Q: What does PBEsol give for AsIn3PSb [Cm]?
A: The volume is 29.2 Å³ per atom.

Q: What does PBEsol give for GeIrMoSi [Cmmm]?
A: The calculated band gap is 0.00 eV.

Task: estimate the HSE06 result for Hg2Mg2Te7Zn3 [R3m] (remark: doubtful: two programs disagree under PBEsol).
Answer: lattice constant c 77.09 Å

Task: estimate the PET-OMat-S (machine-learned potential) result for tellurium [P3121] (+1.5% shear strain between [0001] and [1-100]) (remark: without LO-TO splitting).
Answer: top optical phonon 133 cm⁻¹
When unstrained Te (trigonal, P3121) is measured, the highest zone-centre phonon is 140 cm⁻¹ (300 K, Raman scattering).

Q: What does PBEsol give for LuO8ScV2 [I-4m2]?
A: The volume is 12.1 Å³ per atom.

Q: What does MACE-MPA-0 (machine-learned potential) give for Ba3O6Tl2 [I4/mmm]?
A: The volume is 19.2 Å³ per atom.

Task: estimate the HSE06 result for BaTeWO6 [P3].
Answer: calculated smallest direct gap 4.292 eV

Task: estimate the PBEsol result for Co3Cu [Immm].
Answer: density of states within about 0.4 eV of the Fermi level 1.191 states/eV per atom, spin polarisation near the Fermi level -71.55 %, highest zone-centre vibration of the computed cell 273.7 cm⁻¹ and largest spin moment on one atom 1.703 μB